Computed values

rev-vdW-DF2 run on grossular (Ca₃Al₂Si₃O₁₂) finished: V/N = 10 A^3/atom; vs experiment: volume 10.41 Å³/atom (348 K, diffraction)
LDA run on Cs-I finished: lattice constant a = 5.763 Å; vs experiment: a = 6.04 Å (bcc)
optB86b-vdW run on ScSI in No. 59 finished: V/N = 29 A^3/atom
GGA-PBEsol run on D03-ordered Fe₃Al finished: G (polycrystalline average) = 88.7 GPa, aggregate Young's modulus = 231 GPa, isotropic Poisson's ratio = 0.301, elastic tensor component C11 = 242 GPa, elastic tensor component C12 = 169 GPa, elastic tensor component C13 = 169 GPa; vs experiment: Young's modulus 141 GPa (D03, 298 K), C11 170.99 GPa (DO3), C12 131 GPa (298 K)
r²SCAN run on ZrSe₃ in No. 11 (remark: of the electrons alone, at long wavelengths) finished: optical index n = 2.93, optical anisotropy Δn = 0.802
revPBE run on ferroelectric Sn₂P₂S₆ (remark: it relaxed far from the starting structure) finished: lattice constant a = 6.814 Å, unit cell dimension b = 9.725 Å, cell length c = 14.243 Å, β angle = 124.70 deg; vs experiment: a = 6.529, b = 7.485, c = 11.317 Å (on the paper's own axes)
BLYP run on BaTi4O9 in Pmmn (remark: of the electrons alone, at long wavelengths) finished: optical index n = 2.37, optical anisotropy Δn = 0.0657; vs experiment: refractive index 2.38 (orthorhombic, at 589 nm, least principal value)
PBE+D3 run on GdFe₃(BO₃)₄ in No. 155 (remark: D3 may have made this false) finished: enthalpy of formation = -2.1 eV/atom
PET-OMATPES (a learned potential that was trained on r2SCAN), at its own relaxed structure and not DFT's run on rock-salt CaS in No. 225 finished: enthalpy of formation = -2.4 eV/atom; vs experiment: formation enthalpy -476.4 kJ/mol (298 K)
r²SCAN run on Nb₄AlC₃ in No. 194 finished: elastic tensor component C33 = 362 GPa, elastic tensor component C44 = 168 GPa, elastic tensor component C66 = 157 GPa
RPBE run on scheelite-type PbWO₄ finished: V/N = 16 A^3/atom; vs experiment: volume 14.81 Å³/atom (290 K, diffraction)
r2SCANh run on NaYbP₂S₆ in No. 2 finished: V/N = 22 A^3/atom